DFT results

crystal  space group  system  method  remark  result  measured
GaAlN2  #166  -  PBEsol  -  static dielectric constant 30.1  -
Li2NbSbSe6  R-3  -  PBEsol  -  formation enthalpy -0.51 eV atom⁻¹  -
NbCrN2  #156  -  PBE  -  DOS near EF (about ±0.2 eV) 0.526 states/eV per atom; average band velocity magnitude at EF 3.336 10⁵ m/s; DOS spin polarization near EF -5.45 %; largest local spin magnetic moment μ_spin 1.718 μB  -
TaNbO4  #65  at 8 GPa  PBE  -  DOS near EF (about ±0.2 eV) 0.460 states/eV per atom  -
Ge2SSe3  #5  +0.8% uniaxial strain along [001]  r2SCAN  -  cell volume per atom 27.4 A^3/atom  -
SrAl4  #139  -  LDA  -  cell volume per atom 21.2 A^3/atom  -
PbZnSSe  #123  -  PET-OMat-S (machine-learned potential)  without LO-TO splitting  ω_max(Γ) 165 cm^-1  -
SrMgO2  #123  -  AM05  -  lowest zone-centre optic mode frequency (negative when imaginary) -235.3 cm^-1  -
HfNbCN  #160  -  SCAN  -  computed electronic band gap 0.00 eV  -
GaBNAs  #160  -  LDA  -  cell volume per atom 12.4 A^3/atom  -
Li16Nb2N8O  #148  +1.6% biaxial strain in the (0001) plane  HSE06@PBE  -  computed smallest valence-to-conduction band gap at the same k-point 4.571 eV  -
HfZrSe4  -  freestanding sheet, +1.2% uniaxial strain in its plane, at right angles to a shortest lattice vector  GLLB-SC  doubtful  me* 0.35 m_e  -
MnCr2Co  #156  -  PET-OMat-S (machine-learned potential)  -  lowest zone-centre optic mode frequency (negative when imaginary) -61.33 cm^-1  -
PbZnTe2  P3m1  -  rVV10  -  density ρ 5.850 g/cm^3; average nearest-neighbor distance ⟨dNN⟩ 2.803 Å; unit cell dimension a 4.421 Å; lattice constant c 8.849 Å; mean radius of the first coordination shell around the tellurium site 2.861 Å  -
CrMoN2  #164  +1.5% biaxial strain in the (0001) plane  PBE  doubtful  unit cell dimension a 2.837 Å; lattice constant c 5.354 Å; density ρ 7.830 g/cm^3; average nearest-neighbor distance ⟨dNN⟩ 2.086 Å; smallest first-neighbour distance of nitrogen 2.056 Å; maximum distance from N to its first-shell neighbors 2.177 Å  -
Cd2ZnSe3  #156  -  PBE  -  cell volume per atom 27.5 A^3/atom  -
HfSn3O8  #71  -  PBE  -  hole effective mass mh* harmonically averaged over directions 1.625 m_e  -
AgCrS2O8  C2/m  -  PBE+U  -  largest local spin magnetic moment μ_spin 2.930 μB  -
MnCoB2  #11  -  PBE  -  density ρ 6.994 g/cm^3; average nearest-neighbor distance ⟨dNN⟩ 1.961 Å; unit cell dimension a 4.008 Å; lattice parameter b 3.018 Å; lattice constant c 5.319 Å; β (conventional cell) 90.63 degrees  -
ZrCuPb  P63/mmc  -1.2% biaxial strain in the (0001) plane  PBE  -  DOS near EF (about ±0.2 eV) 0.377 states/eV per atom; strain-induced change in total energy 3.406 meV atom⁻¹; average in-plane normal stress (+ tensile, − compressive) -2.382 GPa  -
Sn4S5Se3  #160  -  AM05  doubtful: it includes the strain energy of another functional's geometry  formation enthalpy -0.35 eV atom⁻¹  -
TiC (titanium monocarbide)  #194  -  PBEsol  -  DOS near EF (about ±0.2 eV) 0.126 states/eV per atom  -
hexagonal WO3  P6/mmm  -  PBE  -  unit cell dimension a 7.444 Å; lattice constant c 3.827 Å; density ρ 6.288 g/cm^3; average nearest-neighbor distance ⟨dNN⟩ 1.915 Å  a = 7.298, c = 3.899 Å (powder, diffraction); WO3 (monoclinic, P21/c): density 7.2 g/cm³
tetragonal SRO  #140  -  PBE  -  cell volume per atom 12.4 A^3/atom  SrRuO3 (Pnma): volume 12.08 Å³/atom (diffraction)